Calculations on fluorite cadmium fluoride [Fm-3m] ([110] axis strained uniaxially by -1.5%) with PBEsol (remark: doubtful) yield a directional harmonic mean hole mass ⟨1/m_h*⟩⁻¹ of 2.744 m₀. With PBE, we obtain for barium calcium manganese oxide (BaCaMn2O6) [P4/mmm] (remark: not the ground state) a ρ of 5.563 g cm⁻³, an average nearest-neighbor distance ⟨d_NN⟩ of 2.079 angstrom, a lattice parameter a of 5.465 angstrom, a unit-cell edge length c of 3.831 angstrom and an average Mn-site bond length (6 nearest neighbors) of 1.928 angstrom. Calculations on RbAgCl2 [P-3m1] with PBE yield an E_f of -1.15 eV/atom. With PBEsol, we obtain for O4SiSn [Cmmm] ((001) biaxial strain, ε = +1%) an atomic volume of 10.1 Å³/atom. With PBE, we obtain for ScNbO4 (scandium niobate) [P-4m2] (at a pressure of 15 GPa) an atomic volume of 10.0 Å³/atom. Calculations on wurtzite cadmium selenide [P63mc] (+1.6% equibiaxial strain in (11-20), other strain components zero) with PBEsol (remark: without LO-TO splitting) yield a highest Γ-point phonon frequency of 174 cm⁻¹. Calculations on zirconium titanium germanide (ZrTiGe2) [P-6m2] (initially P3m1) with LDA yield an atomic volume of 17.9 Å³/atom. With SevenNet-l3i5 (machine-learned potential), we obtain for the Fe-Pt compound FePt3 [P4/mmm] ((001) biaxial strain, ε = +1%) a strain energy of 2.964 meV atom⁻¹ and a mean biaxial stress (tension positive) of 3.118 GPa. Calculations on chromium vanadium sulfide (CrVS4) [P-6m2] ((0001) biaxial strain, ε = +1.5%) with LDA yield a net magnetic moment μ of 0.00 μB/atom. With PBEsol, we obtain for the Au-Pd-Sn compound AuPdSn2 [P-3m1] (cell parameters taken from AuInSn2) a DOS near E_F (about ±0.2 eV) of 0.458 states/eV per atom and an average v_F of 8.058 10⁵ m/s. Calculations on a 2D slab of hafnium titanium sulfide (Hf2TiS6) with vdW-DF yield a calculated band gap of 0.68 eV. Calculations on α-zinc phosphide [P42/nmc] ((100) biaxial strain, ε = -2%) with PET-OMAD-S+D3(BJ) (machine-learned potential) yield a strain energy of 6.646 meV atom⁻¹ and a mean biaxial stress (tension positive) of -3.130 GPa. Experimentally, CePO4 (P21/c) has a volume of 12.37 Å³/atom (diffraction). With PET-OMat-S (machine-learned potential), we obtain for hexagonal cerium(III) phosphate an atomic volume of 16.3 Å³/atom. Calculations on kalsilite (AlKO4Si) [P63] with PBEsol yield a conduction-band effective mass of 0.48 m₀. When unstrained CsMnF3 (Pm-3m) is measured, the ordered moment is 4.77 μB (for Mn, 10 K, neutron powder diffraction). Calculations on cubic perovskite cesium manganese fluoride (cell parameters taken from CsCdF3) with PBE+U yield a shear modulus (VRH average) of 20.31 GPa, an E_Hill of 50.74 GPa, a stiffness matrix element C11 of 51.95 GPa, a stiffness matrix element C12 of 24.55 GPa, a stiffness matrix element C44 of 26.45 GPa and a largest local spin magnetic moment μ_spin of 4.702 Bohr magnetons. With PBE, we obtain for the Co-Ru-Al compound CoRuAl2 [P4/mmm] (at a pressure of 6 GPa) a DOS near E_F (about ±0.2 eV) of 0.518 states/eV per atom and an average v_F of 4.166 10⁵ m/s. Calculations on TaNbC2 [C2/c] with PBEsol yield an E_f of -0.66 eV/atom. With PBEsol, we obtain for cadmium mercury selenide (CdHgSe2) [P3m1] an E_f of -0.37 eV/atom. Calculations on MoSe4Te4W3 [Pmm2] (uniaxially strained by -3% along [001], zero transverse strain) with PBE+D3(BJ) (remark: doubtful) yield a directional harmonic mean hole mass ⟨1/m_h*⟩⁻¹ of 0.572 m₀. Calculations on a 2D slab of Ge2SSe (+1.2% in-plane biaxial strain) with r²SCAN yield a conduction band minimum below the vacuum level of 3.30 eV. Calculations on Ge4PbSi3 [Amm2] with PBE yield an E_f of 0.16 eV/atom. With PBEsol, we obtain for 2H-silver a DOS near E_F (about ±0.2 eV) of 0.291 states/eV per atom and an average v_F of 12.81 10⁵ m/s. As measured, TiO2 (I41/amd) at ambient pressure has a volume of 11.36 Å³/atom (diffraction). Calculations on anatase titanium dioxide (at a pressure of 3 GPa) with rSCAN yield an atomic volume of 11.3 Å³/atom. With PBEsol, we obtain for Al2AsSb [R3m] (-4.5% uniaxial strain along [0001], other dimensions held) an average nearest-neighbor distance ⟨d_NN⟩ of 2.476 angstrom, a distance from arsenic to the closest atom in its first coordination shell of 2.412 angstrom and a maximum distance from As to its first-shell neighbors of 2.500 angstrom.